DFT results

compound; space group; system; functional; remark; result; lab value
Nb1 S3 Se1 W1; P3m1, no. 156; neutral selenium on the tungsten site (Se_W), supercell of 24 atoms; PBE+D3(BJ); -; "average nearest-neighbor outward relaxation at the defect site 0.101 Å; maximum host-atom displacement Δr_max 0.188 Å"; -
Pb4 S2 Se1 Te1(11-20); R3m, no. 160; film 11.0 angstroms in thickness; DFT-PBE; -; "mean nearest-neighbor separation 2.803 Å; film thickness (nucleus to nucleus) 9.303 Å; minimum interatomic distance 2.624 Å"; -
Br1 Cl1 H6 Li8 O6; Pm, no. 6; -; SevenNet-0 (machine-learned potential); -; "vt (polycrystal) 2.493 km s⁻¹; θD from elastic constants 360.4 K"; -
MnP-type VS(100); -; film 5.8 angstroms in thickness; DFT-PBE; -; conduction band minimum below the vacuum level 4.92 eV; -
WGeSi; I4mm; (110) surface, 11.5 Å film; DFT-PBE; -; DOS near EF (about ±0.2 eV) 0.616 states/eV per atom; -
HfZrSi2O8; I-4m2; Fe substituting for Si (site 2 of 2), 25% Fe; DFT-PBE; -; "a-axis lattice constant 6.677 Å; c 6.103 Å; average of the 4 shortest interatomic distances from the doping site 1.773 Å; lattice volume change on a per-atom basis 2.279 %"; -
Nb1 P1; I41md, no. 109; -; PET-OMAD-S (machine-learned potential); -; formation energy per atom -1.10 eV atom⁻¹; -
Mo1 Nb1 S1 Se3; P3m1, no. 156; -; DFT-PBEsol; doubtful; DOS near EF (about ±0.4 eV) 0.415 states/eV per atom; -
CuAu-ordered Ga2PAs; P-4m2; Hg substituting for Ga, 5% Hg; DFT-PBEsol; -; "calculated max. energy gap near EF 0.858 eV; calculated E_LUMO − E_HOMO 0.000 eV"; undoped GaP0.5As0.5 (alloy, F-43m): band gap = 2.05 eV
Bi2 O8 Sb1 V1; P-1, no. 2; -; DFT (r2SCAN); doubtful: it includes the strain energy of another functional's geometry; formation energy referenced to the C2/c phases of BiSbO4 and BiVO4 10.24 meV atom⁻¹; -
SnO2; P3121; (0001) surface, 10.6 Å film; DFT-PBE; -; ionization potential (IP) 7.47 eV; SnO2 (rutile, P42/mnm): ionisation energy = 8.5 eV
C1 Hf1 N1 Zr1; R3m, no. 160; neutral zirconium monovacancy (V_Zr), supercell of 28 atoms; r2SCAN+rVV10; -; DOS near EF (about ±0.4 eV) 0.149 states/eV per atom; -